Computed values

Crystal & Symmetry & Functional & Remark & Result & experimental value \\
\hline
VWIn & No. 129 & r2SCAN & - & formation energy 0.09 eV/atom & - \\
NaLiMgSiTe4 & No. 7 & HSE06 & - & calculated band gap 2.15 eV & - \\
MoO3 & No. 19 & r2SCAN & - & atomic volume 14.2 Å3/atom & MoO3 (Pnma): volume = 12.68 Å³/atom (293 K, diffraction) \\
La5Sn3 & No. 193 & r2SCAN & - & density ρ 6.27 g/cm³; energy above the convex hull of competing phases -10 meV per atom; cohesive energy 4.51 eV/atom; N(EF) 0.56 per eV per atom & - \\
Ga2Se5 & No. 12 & r²SCAN+rVV10 & - & magnetic moment per atom 0.00 μB/atom & - \\
Nb2InC & No. 166 & r2SCAN & - & energy above the convex hull of competing phases 49 meV per atom; N(EF) 0.43 per eV per atom & - \\
In3GaSeS5 & P3m1 & r2SCAN & - & magnetic moment per atom 0.00 μB/atom & - \\
(100)-oriented Na2TeO3 surface & No. 14 & r²SCAN+rVV10 & - & VBM depth below vacuum 4.92 eV & - \\
M'-fergusonite HoTaO4 & - & HSE06 & 4f levels left out & calculated min. direct gap 6.13 eV & - \\
CuZr8N8S5 & No. 160 & r2SCAN & - & magnetic moment per atom 0.00 μB/atom & - \\
(111)-oriented La2MgIrO6 surface & No. 14 & HSE06, as a correction to r²SCAN & about 1.7 eV less on a face of like energy & electron affinity (EA) from the HSE06 hybrid functional 4.01 eV; IP (HSE06) 5.57 eV & - \\
(001)-oriented YCuOBr2 surface & No. 129 & r2SCAN & - & surface formation energy 0.03 J/m^2 & - \\